Q: What does HSE12s give for the tetragonal Cu5 Mo1(110) surface (No. 123) (slab thickness = 7.2 Å)?
A: The WF is 4.18 eV.

Q: What does mBJ give for Al5InSb6 (P31m)?
A: The calculated bandgap is 1.39 eV.

Q: What does r2SCAN+rVV10 give for the neutral La vacancy (VLa) in trigonal Cs2 La1 Lu1 S4 (No. 164) (32-site supercell, all Δμ = 0 relative to the elemental phases)?
A: The E_form is 10.74 eV.

Task: estimate the vdW-DF2 result for Sn substituting for Mg in MgScCu2 (Fm-3m) (1 in 8) (remark: doubtful: it includes the strain energy of another functional's geometry).
Answer: substitutional energy 0.20 eV

Task: estimate the HSE12 result for hexagonal Pt1 Sc1 Sn1 (No. 186).
Answer: calculated bandgap 0.00 eV

Q: What does DFT (PBEsol) give for CaAg2S2 (P-3m1)?
A: The elastic tensor component C13 is 49.35 GPa, the elastic tensor component C33 is 103.8 GPa, the elastic tensor component C44 is 32.82 GPa, the ν_H is 0.313, the longitudinal wave speed c_L in a polycrystal is 4.552 km s⁻¹ and the polycrystalline transverse sound velocity is 2.375 km s⁻¹.

Q: What does optPBE-vdW give for the tetragonal La2 Sb2 Y1(101) surface (No. 127) (slab thickness = 7.7 Å)?
A: The electron affinity is 3.43 eV.

Q: What does HISS give for a neutral native Ga interstitial (Ga_i) in tetragonal Ga1 Ge1 Ir2 La1 (No. 129) (calculated in a cell of 30 atoms)?
A: The density of electronic states g(E) within roughly 0.4 eV on either side of the Fermi level is 0.318 states/eV per atom.

Task: estimate the PBEsol+DMFT result for a neutral C vacancy (site 2 of 2) in Nb2CN (P3m1) (32-atom cell).
Answer: long-time d-shell moment in the paramagnet (maximum over sites) 0.104 μB and largest equal-time local magnetic moment of any d shell 1.666 μB

Task: estimate the hybrid DFT (HSE06) result for the neutral Ti vacancy (VTi) (site 1 of 4) in rhombohedral Al2 C3 Ti4 W1 (No. 160) (calculated in a cell of 40 atoms).
Answer: density of electronic states g(E) within roughly 0.4 eV on either side of the Fermi level 0.260 states/eV per atom

Q: What does PET-MAD-S 1.6 (machine-learned potential) give for the pyrite platinum pernitride(001) surface (slab thickness = 12.0 Å)?
A: The surface energy σ is 2.25 J m⁻².

Task: estimate the hybrid DFT (HSE06) result for the tetragonal Fe1 Ge2 Ru1 Sr1(100) surface (No. 119) (slab thickness = 4.1 Å).
Answer: calculated bandgap 0.00 eV

Q: What does PBEsol+SOC give for the corundum-type vanadium sesquioxide(10-11) surface (No. 167) (slab thickness = 6.0 Å)?
A: The net magnetic moment μ is 0.80 μB per atom.

Task: estimate the PBEsol+DMFT result for Ni at the Si position (NiSi) in orthorhombic beryllium silicon nitride (1 out of 8).
Answer: long-time d-shell moment in the paramagnet (maximum over sites) 1.319 μB and largest equal-time local magnetic moment of any d shell 1.663 μB

Q: What does DFT (r2SCAN) give for Ge at the Al position (GeAl) (14-fold site) in tetragonal Al3 Fe4 Si1 (No. 123) (1 out of 12) (remark: doubtful: it includes the strain energy of another functional's geometry)?
A: The substitutional energy is 0.54 eV.

Task: estimate the r2SCAN+D3(BJ) result for a neutral S vacancy (next to 1 Cu) in Ba2Cu2HfS5 (C2/m) (30-atom cell).
Answer: calculated max. energy gap near E_F 0.570 eV and calculated ε(lowest unoccupied) − ε(highest occupied) 0.570 eV

Task: estimate the DFT (PBEsol) result for monoclinic Ca1 Ge2 O8 Pb3 (No. 5).
Answer: conduction-band effective mass 1.26 m₀

Q: What does MACE-MPA-0+D3(BJ) (machine-learned potential) give for trigonal strontium zinc niobate (No. 164)?
A: The volume per atom is 13.2 Å³/atom.

Q: What does DFT (PBEsol) give for the (010) surface of MgGeN2 (P21/c) (9.8 Å film)?
A: The electron affinity is 3.35 eV.

Q: What does DFT (r2SCAN) give for Cu at the Pt position (CuPt) in tetragonal Nb1 Pt2 Ru1 (No. 123) (12.5% Cu substitution)?
A: The density of electronic states g(E) within roughly 0.4 eV on either side of the Fermi level is 0.495 states/eV per atom.

Q: What does DFT (r2SCAN) give for the monoclinic Cs1 Mg1 Na1 O2(001) surface (No. 15) (slab thickness = 9.7 Å)?
A: The electron affinity is 1.24 eV.

Task: estimate the PET-MAD-S 1.6 (machine-learned potential) result for the hexagonal Au3 Cu2 In3 Pd1(10-10) surface (No. 189) (slab thickness = 19.8 Å).
Answer: surface energy σ 1.02 J m⁻²

Task: estimate the DFT (LDA) result for the hexagonal Co1 Ni1 Ru2(11-20) surface (No. 187) (slab thickness = 7.8 Å) (remark: doubtful: it includes the strain energy of another functional's geometry).
Answer: surface energy σ 3.38 J m⁻²

Q: What does DFT (r2SCAN) give for a neutral Mg antisite on the Sn site (MgSn) in hexagonal La1 Mg1 Sn1 (No. 194) (calculated in a cell of 36 atoms)?
A: The average nearest-neighbor outward relaxation at the defect site is -0.005 Å and the largest atomic shift in the host crystal is 0.244 Å.

Task: estimate the DFT (r2SCAN) result for Nb3Se4 (P63/m).
Answer: unit-cell parameter a 10.12 Å and length of lattice vector c 3.477 Å
Measurements on it find a = 10.012, c = 3.471 Å (Nb3Te4 type).

Q: What does DFT (PBEsol) give for the neutral O vacancy (VO) (next to 5 Li and 1 Ta) in monoclinic lithium orthotantalate (No. 12) (calculated in a cell of 48 atoms) (remark: doubtful: the moment doesn't fit the electron count, so bands are partly filled on this k-mesh)?
A: The calculated max. energy gap near E_F is 2.626 eV and the calculated ε(lowest unoccupied) − ε(highest occupied) is 0.000 eV.
In the lab, undoped Li3TaO4 (alloy, Fm-3m) shows a band gap of 4.65 eV.

Q: What does hybrid DFT (HSE06) give for the (100) surface of In5P2As3 (C2) (9.5 Å film)?
A: The electron affinity is 3.45 eV.

Q: What does DFT (r2SCAN) give for a neutral Si antisite on the C site (SiC) in monoclinic C1 Ge10 Si5 (No. 6) (64-site supercell, all Δμ = 0 relative to the elemental phases)?
A: The E_form is -2.83 eV.

Q: What does PET-OMat-S (machine-learned potential) give for orthorhombic Ag1 Cu1 In2 S8 Sb2 (No. 44)?
A: The formation energy is -0.31 eV per atom.

Q: What does DFT (r2SCAN) give for the V2CSn MAX phase(11-20) surface (No. 194) (slab thickness = 4.6 Å)?
A: The surface energy σ is 2.11 J m⁻².

Q: What does DFT (PBEsol) give for Sc4AgIn2Ga (R-3m)?
A: The elastic tensor component C33 is 160.4 GPa, the elastic tensor component C44 is 24.98 GPa, the ν_H is 0.345, the longitudinal wave speed c_L in a polycrystal is 4.451 km s⁻¹, the polycrystalline transverse sound velocity is 2.164 km s⁻¹ and the Debye temperature Θ_D from the average sound velocity is 265.3 K.

Task: estimate the DFT (PBEsol) result for La3RuIn (P63/mmc).
Answer: lowest Γ-point phonon frequency excluding acoustic modes (imaginary reported as negative) 13.93 cm-1